DFT results

1. ordered W₀.₅Mo₀.₅N (Pmm2), point defect Sn_{Mo}, 1 in 8: LAK average DOS within approximately ±0.4 eV of the Fermi level 0.511 states/eV per atom
2. HfZr2N3 (Immm), (001) surface, 9.6 Å film: DFT (PBEsol) average DOS within approximately ±0.2 eV of the Fermi level 0.366 states/eV per atom
3. L12 Ni3Fe (Pm-3m), (111) surface, 6.0 Å film: vdW-DF-C09 average DOS within approximately ±0.2 eV of the Fermi level 0.989 states/eV per atom, maximum local spin moment 2.876 Bohr magnetons
4. C14 Co₂Ta (P6₃/mmc), (101̄0) surface, 8.3 Å film: PET-OMat-S (machine-learned potential) surface energy 2.62 J/m²
5. WReO6 (P4/mmm): DFT (PBEsol) average DOS within approximately ±0.4 eV of the Fermi level 0.171 states/eV per atom
6. tetragonal O₂Zr, (100) surface, 14.3 Å film: DFT (PBE) (remark: doubtful: the cells may differ in a second way, such as a distortion that only some of them made, so their differences needn't come from the stated change) CBM depth below vacuum 2.41 eV [experimental value: O2Zr (phase not stated): electron affinity = 2.5 eV]
7. Al₂LaPb₂ (P3̄m1), (101̄1) surface, 7.3 Å film: DFT-LDA average DOS within approximately ±0.2 eV of the Fermi level 0.433 states/eV per atom
8. zinc-blende CdTe (F-43m): r2SCAN meta-GGA (remark: doubtful: it includes the strain energy of another functional's geometry) formation energy -0.56 eV per atom [experimental value: formation enthalpy = -24.33 kcal/mol (ZnS type, 298 K)]
9. ordered SnS₁.₂₅Se₀.₇₅ (Cm), point defect Bi_{Sn} (next to 4 S and 2 Se), 25% Bi: LAK calculated largest spacing between adjacent energy levels near the Fermi level 0.353 eV, calculated gap between the highest occupied and lowest unoccupied levels 0.000 eV [experimental value: undoped SnS1.25Se0.75 (alloy, P-3m1): optical gap = 1.71 eV (300 K, piezoreflectance)]
10. KYS2 (R-3m), (11-20) surface, 4.0 Å film: HSE06@PBE calculated energy gap 4.09 eV [experimental value: KYS2 (R-3m): band gap = 4.01 eV (doped, band edge in photoluminescence excitation)]
11. Co₂Si₂Zr (I4/mmm), (100) surface, 7.4 Å film: r2SCAN meta-GGA average DOS within approximately ±0.2 eV of the Fermi level 0.896 states/eV per atom
12. NZr (P6₃/mmc): DFT (PBEsol) average DOS within approximately ±0.2 eV of the Fermi level 0.263 states/eV per atom, average band velocity magnitude at E_F 4.719 10⁵ m/s
13. NaCl-type CSc: r2SCAN meta-GGA average DOS within approximately ±0.2 eV of the Fermi level 0.677 states/eV per atom, average band velocity magnitude at E_F 5.936 10⁵ m/s
14. HfTiN2 (P-6m2): DFT (PBEsol) mean atomic volume 10.4 A^3/atom
15. Br₂ClLa (Pm): DFT (PBE) (remark: doubtful) hole effective mass m_h* harmonically averaged over directions 0.947 mₑ
16. ordered Cd₀.₈Hg₀.₂S (R3m): Stillinger-Weber (force field) mean atomic volume 24.9 A^3/atom